First-principles data

hexagonal ReCoGe (P-62m)
functional: DFT-LDA
density of states within about 0.2 eV of the Fermi level: 1.092 states/eV per atom
largest spin moment on one atom: 0.000 μB

trigonal Ti₅Mo₄ (P-3m1)
functional: r²SCAN+SOC
density of states within about 0.2 eV of the Fermi level: 1.090 states/eV per atom

tetragonal Pb₂TaO₄ (I4/mmm)
functional: r2SCAN meta-GGA
density of states within about 0.2 eV of the Fermi level: 0.390 states/eV per atom

tetragonal PdAuIn (I4mm)
functional: DFT (PBEsol)
density of states within about 0.2 eV of the Fermi level: 0.354 states/eV per atom
mean Fermi velocity: 10.45 10⁵ m/s

tetragonal WFeIr₂ (P4/mmm)
functional: r2SCAN meta-GGA
density of states within about 0.2 eV of the Fermi level: 0.506 states/eV per atom
mean Fermi velocity: 4.512 10⁵ m/s
shear modulus (Hill average): 220.5 GPa
Young's modulus (Hill average): 548.2 GPa
elastic constant C11: 568.9 GPa
elastic constant C12: 246.3 GPa

rhombohedral Au₂Ag₃ (R-3m)
functional: r2SCAN meta-GGA
density of states within about 0.2 eV of the Fermi level: 0.261 states/eV per atom

orthorhombic VFe₂Sn₃ (Cmmm)
functional: r2SCAN meta-GGA
density of states within about 0.2 eV of the Fermi level: 0.546 states/eV per atom
spin polarisation near the Fermi level: 0.15 %
largest spin moment on one atom: 2.600 μB

tetragonal Hf₂Ni₂Au (P4/mbm), biaxially strained by -2% in the (100) plane
functional: DFT (PBEsol)
density of states within about 0.2 eV of the Fermi level: 0.509 states/eV per atom
energy relative to the unstrained cell: 11.42 meV/atom
mean in-plane stress, positive in tension: -6.136 GPa

cubic MoCr₄Al (F-43m), uniaxial strain ε = -0.75% along [110]
functional: DFT-LDA
density of states within about 0.2 eV of the Fermi level: 0.649 states/eV per atom

hexagonal Ni₃AuIn₂ (P6/mmm)
functional: LDA+SOC
density of states within about 0.2 eV of the Fermi level: 0.778 states/eV per atom

trigonal Y₂Ag₄In₃ (P-3m1)
functional: HSE12
density of states within about 0.2 eV of the Fermi level: 0.231 states/eV per atom

δ′-NbN, under +2.25% shear between [0001] and [1-100]
functional: HSE06 hybrid DFT
density of states within about 0.2 eV of the Fermi level: 0.138 states/eV per atom
energy relative to the unstrained cell: 3.920 meV/atom
shear stress: 5.316 GPa

L12 Fe₃Ga
functional: HSE06 hybrid DFT
density of states within about 0.2 eV of the Fermi level: 0.353 states/eV per atom
spin polarisation near the Fermi level: -34.16 %
largest spin moment on one atom: 2.799 μB
observed: Fe3Ga (Fm-3m): ordered moment 1.7 μB (for Fe)

tetragonal MnCu₄ZnInGa (P4/mmm)
functional: PBEsol+SOC
density of states within about 0.2 eV of the Fermi level: 0.365 states/eV per atom
largest spin moment on one atom: 3.280 μB
largest orbital moment on one atom, in size: 0.004 μB

tetragonal Ir₃Co₂ (I4/mmm)
functional: r2SCAN meta-GGA
density of states within about 0.2 eV of the Fermi level: 1.081 states/eV per atom
spin polarisation near the Fermi level: -15.35 %
largest spin moment on one atom: 1.914 μB

monoclinic Fe₃CoNi₄ (C2/m)
functional: r2SCAN meta-GGA
density of states within about 0.2 eV of the Fermi level: 0.558 states/eV per atom
spin polarisation near the Fermi level: -54.01 %
largest spin moment on one atom: 2.914 μB

orthorhombic ZrSi (Cmmm)
functional: DFT (PBEsol)
density of states within about 0.2 eV of the Fermi level: 0.471 states/eV per atom
mean Fermi velocity: 4.751 10⁵ m/s

monoclinic LuC₂ (C2/c)
functional: DFT (PBEsol)
density of states within about 0.2 eV of the Fermi level: 0.244 states/eV per atom
shear modulus (Hill average): 52.16 GPa
Young's modulus (Hill average): 135.8 GPa
Poisson's ratio (Hill average): 0.302
longitudinal speed of sound in a polycrystal: 4.556 km/s
transverse speed of sound in a polycrystal: 2.427 km/s

orthorhombic LuZrSi₂ (Amm2)
functional: HSE06 hybrid DFT
remark: doubtful: differences from other cells or methods may come from unequal k-meshes, smearings or other settings
density of states within about 0.2 eV of the Fermi level: 0.328 states/eV per atom

hexagonal MnCo₃ (P-6m2), using the WCo₃ cell parameters
functional: OFR2
density of states within about 0.2 eV of the Fermi level: 0.987 states/eV per atom
mean Fermi velocity: 2.476 10⁵ m/s
spin polarisation near the Fermi level: -58.03 %
largest spin moment on one atom: 3.325 μB
observed: unstrained Co0.75Mn0.25 (alloy, Fm-3m): ordered moment 0.6 μB (for Co, average moment)

trigonal CoPtNi (P3m1), (11-20) biaxial strain, ε_∥ = +3%, ε_⊥ = 0
functional: DFT (PBEsol)
density of states within about 0.2 eV of the Fermi level: 1.265 states/eV per atom
mean Fermi velocity: 3.072 10⁵ m/s
spin polarisation near the Fermi level: -71.41 %
largest spin moment on one atom: 1.875 μB
mean in-plane stress, positive in tension: 14.41 GPa

Tl2WBr6 (Fm-3m)
functional: DFT-LDA
density of states within about 0.2 eV of the Fermi level: 0.892 states/eV per atom

TaSnS2Se2 (P-3m1)
functional: DFT-LDA
density of states within about 0.2 eV of the Fermi level: 0.396 states/eV per atom

tetragonal Ti₈Rh (I4/mmm)
functional: HSE06 hybrid DFT
density of states within about 0.2 eV of the Fermi level: 1.226 states/eV per atom

hexagonal Zr₆MnSn₂ (P-62m), under 4 GPa
functional: SOGGA11
density of states within about 0.2 eV of the Fermi level: 1.098 states/eV per atom

tetragonal CrCo₈ (I4/mmm), uniaxial strain ε = +0.8% along [100]
functional: DFT (PBEsol)
remark: doubtful
density of states within about 0.2 eV of the Fermi level: 1.252 states/eV per atom
spin polarisation near the Fermi level: -56.43 %
largest spin moment on one atom: 1.618 μB
energy relative to the unstrained cell: 0.635 meV/atom
uniaxial stress, positive in tension: 2.567 GPa

cubic LaMn₂ (Fd-3m), using the LaAl₂ cell parameters
functional: DFT (PBEsol)
density of states within about 0.2 eV of the Fermi level: 1.640 states/eV per atom
spin polarisation near the Fermi level: -77.76 %
shear modulus (Hill average): 11.97 GPa
Young's modulus (Hill average): 31.32 GPa
elastic constant C11: 42.62 GPa
elastic constant C12: 19.69 GPa

monoclinic WAs₂ (C2/m), biaxially strained by +2.4% in the (100) plane
functional: DFT-LDA
density of states within about 0.2 eV of the Fermi level: 0.359 states/eV per atom
energy relative to the unstrained cell: 16.37 meV/atom
mean in-plane stress, positive in tension: 6.628 GPa

tetragonal Ba₂Mn₂O₅ (P4/mmm)
functional: AM05+SOC
remark: not the ground state
density of states within about 0.2 eV of the Fermi level: 0.245 states/eV per atom
largest spin moment on one atom: 3.469 μB
largest orbital moment on one atom, in size: 0.022 μB

tetragonal ordered Pd₄Te₀.₅S₀.₅ (P-4), under +4.5% shear between [110] and [001]
functional: r2SCAN meta-GGA
density of states within about 0.2 eV of the Fermi level: 0.462 states/eV per atom
energy relative to the unstrained cell: 3.925 meV/atom
shear stress: 1.670 GPa

cubic Ta₅Ti₃ (Im-3m), using the Ta₅W₃ cell parameters
functional: r²SCAN-L
density of states within about 0.2 eV of the Fermi level: 1.758 states/eV per atom

2H-TaS₂, uniaxial strain ε = +2.4% along [1-100]
functional: r²SCAN+rVV10
density of states within about 0.2 eV of the Fermi level: 0.774 states/eV per atom
energy relative to the unstrained cell: 6.509 meV/atom
uniaxial stress, positive in tension: 4.352 GPa